First-principles data

With r2SCAN+U, we obtain for jacobsite (Mn ferrite) a total magnetic moment per atom of 0.7 Bohr magnetons per atom. Measurements on it find a saturation moment per atom of 0.714 μB (spinel, 0 K).

Calculations on AlSiSe3 in P-31m with Boltzmann equation in r2SCAN+D4 yield a relative coherence contribution to the lattice thermal conductivity at 300 K (BTE, r2SCAN) of 2.75 %, an orientation-averaged phonon thermal conductivity at 300 K from r²SCAN Boltzmann transport calculations of 7.68 W/(m·K), a mode-averaged phonon linewidth normalized by frequency at 300 K in r2SCAN with van der Waals corrections of 1.9 %, a κ_lat along the lowest-conductivity axis (T = 300 K, BTE, r²SCAN) of 1.31 W/(m·K) and a κL,max/κL,min (r2SCAN+vdW, 300 K) of 8.3.

Calculations on monoclinic Sc₆Co₂H in No. 14 with r2SCAN yield an average screening contribution to the Sc 2p3/2 shift of 0.18 eV.

With HSE06, on the structure from r2SCAN+U, we obtain for triclinic LaGd₂CuO₆ in No. 2 a high-frequency relative permittivity of 4.75.

Calculations on monoclinic ScZr₄N₅ in No. 12 with r2SCAN yield an enthalpy of formation of -2.0 eV/atom.

With r2SCAN, we obtain for D023 zirconium trialuminide in No. 139 a root mean square Fermi velocity of 7.45 10⁵ m/s.

With r2SCAN, we obtain for cubic platinum silicide in No. 198 a volume per atom of 15 Å3/atom. Experimentally, PtSi (Pnma) has a volume of 14.79 Å³/atom (diffraction).

Calculations on tetragonal Tl₂ZnSnTe₄ in No. 121 with r2SCAN+rVV10 yield a G of 16 GPa and a Young's modulus E of 41 GPa.

Calculations on orthorhombic Ca₇SiN₆ (001) in No. 60 with r2SCAN (remark: perhaps lowered by a distortion) yield a surface energy per unit area of 1.3 J m⁻².

With r2SCAN, we obtain for tetragonal TaAl in No. 123 a current spin polarisation (positive for majority spin) of 0.00 %, a smallest principal plasma frequency of 4.92 eV, an ωp (maximum over directions) of 6.68 eV, a ρλ product of 12.4 10⁻¹⁶ Ω m², a (ρλ)_min (best transport axis) of 9.0 10⁻¹⁶ Ω m² and a ρλ along the worst axis of 15.2 10⁻¹⁶ Ω m².

Calculations on monoclinic Pd₂InAs (100) in No. 14 with r2SCAN yield a surface energy per unit area of 1.0 J m⁻².

Calculations on tetragonal InAlSb₂ in No. 115 with r2SCAN yield a high-frequency relative permittivity of 11.98.

Calculations on Sc4TiN5 in I4/mmm with isotropic Eliashberg theory in PBEsol yield a superconducting critical temperature Tc from the isotropic Eliashberg equations of 0.2 K.

Calculations on monoclinic Au₃SnP₇ in No. 11 with Boltzmann equation in the hybrid HSE06 yield a relative weight of the Wigner coherence term in κ_lat at 300 K (BTE with the HSE06 hybrid functional) of 6.02 % and a mean relative phonon linewidth at 300 K (HSE06) of 1.8 %.

Calculations on tetragonal Mg₃HgTe₄ in No. 121 with HSE06 yield a theoretical minimum direct band gap of 2.28 eV.

Calculations on cubic CaHo₆Se₈ in No. 225 with r2SCAN yield a volume per atom of 25 Å3/atom.

With r2SCAN+rVV10 with the gap of HSE06, with independent particles, we obtain for hexagonal Ga₄Te₃S in No. 186 a maximum refractive index over all polarization directions at a wavelength of 1550 nm of 3.01.

Calculations on triclinic Hf₃SnO₈ in No. 1 with PBEsol, at 300 K with vibrations yield a PBEsol volume at 300 K including vibrational effects of 11.69 Å3/atom.

Calculations on Tl2Ag2SnTe4 in Fmm2 with r2SCAN yield an enthalpy of formation of -0.3 eV/atom.

With r2SCAN, we obtain for monoclinic BeSiSbP (201̄) in No. 9 a surface energy per unit area of 0.9 J m⁻².

With r2SCAN, we obtain for tetragonal CaGd₄ON₄ in No. 87 a phonon mean free path at 50% cumulative lattice thermal conductivity at 300 K (BTE, r2SCAN) of 55.5 nm and a r2SCAN BTE 4ph share of heat-carrying phonon scattering at T = 300 K of 9.2 %.

Calculations on NiAs-type titanium monoantimonide with r2SCAN+rVV10 yield a crystal density of 6.46 g/cm^3, a signed distance to the hull of all other phases (positive above) of -36 meV atom⁻¹, a cohesive energy (E_coh) of 4.44 eV/atom and a DOS at EF of 0.76 per eV per atom.

Calculations on Cu2CdGeTe2Se2 in Fmm2 (temperature: 600, bands: hse06, doping: 19) with Boltzmann transport in two models of scattering (r2SCAN's bands fitted to HSE06's, with spin-orbit coupling) yield a two-signed thermoelectric power at T = 600 K of -71 μV K⁻¹.

Calculations on Sr2Nb5O9 in P4/mmm with BEEF-vdW yield an enthalpy of formation of -2.5 eV/atom.